DFT results

Cs2PtF4Cl2 in I4/mmm, Rb at the Cs position (RbCs), 1 in 8 / HSE06 / calculated widest gap near the Fermi level 3.515 eV / calculated gap between filled and empty levels 3.515 eV
InGaAlP3 in Cmc2_1, (110) slab, 11.6 Å film / HSE06 / calculated smallest direct gap 2.564 eV
BaSr2Ag6 in P6/mmm, neutral Ag interstitial (Ag_i), 27-atom cell, from the pure elements / r2SCAN+D4 (remark: doubtful: it includes the strain energy of another functional's geometry) / formation energy 0.56 eV
HfZr4CN4 in I4mm, As at the N position (AsN) (site 2 of 4), 1 in 20 / r2SCAN / lattice constant a 3.281 Å / lattice constant c 23.20 Å / mean distance from the doped site to its 6 nearest neighbours 2.505 Å / change in volume per atom 2.640 %
Ba3CrN3 in P6_3/m, (0001) slab, 5.4 Å film / WC / electron affinity 0.35 eV
K4ZnP2 in R-3m / PBEsol / lattice constant a 5.580 Å / lattice constant c 25.93 Å / density 2.021 g/cm³ / mean distance to the nearest neighbour 2.811 Å / mean distance from P to its nearest neighbour 2.197 Å; vs experiment: a = 5.664, c = 26.101 Å (diffraction)
Ta in Im-3m / PBEsol / volume 17.7 Å³ per atom; vs experiment: volume = 18.06 Å³/atom (diffraction)
Ba2AuIn3Al4 in P-4m2 / HSE06 / density of states within about 0.4 eV of the Fermi level 0.310 states/eV per atom
CaScAuTe3 in P2_1/m, Mn at the Sc position (MnSc), 1 in 4 / PBEsol (remark: doubtful: the moment doesn't fit the electron count, so bands are partly filled on this k-mesh) / calculated gap between filled and empty levels 0.000 eV
Zr6CO2 in P-31m, (10-10) slab, 4.9 Å film / HSE06 (remark: doubtful: it includes the strain energy of another functional's geometry) / surface energy 1.64 J/m²
CrTiZrN3 in I4mm, (110) slab, 4.3 Å film / HSE06 / calculated band gap 0.00 eV
RbAuSeS2 in C2/c, (100) slab, 12.1 Å film / HSE06 (remark: doubtful: the cells may differ in a second way, such as a distortion that only some of them made, so their differences needn't come from the stated change) / electron affinity 2.92 eV
La3Pt2 in R-3, neutral La-site vacancy (VLa) (10-fold site), 30-atom cell, La-rich / HSE06 (remark: doubtful: it includes the strain energy of another functional's geometry) / formation energy 0.68 eV
Nb3Mn7FeIn in P3m1, Sc substituting for Nb (next to 3 In, 12 Mn and 1 Nb), 1 in 9 / PBEsol / density of states within about 0.4 eV of the Fermi level 1.216 states/eV per atom
Mo2VSe5Te, sheet / HSEsol (remark: doubtful) / ionization energy 5.87 eV
HfSnS2Se2 in C2/m, Sb at the Sn position (SbSn) (next to 4 S and 2 Se), 1 in 4 / BEEF-vdW (remark: doubtful: the moment doesn't fit the electron count, so bands are partly filled on this k-mesh) / calculated gap between filled and empty levels 0.000 eV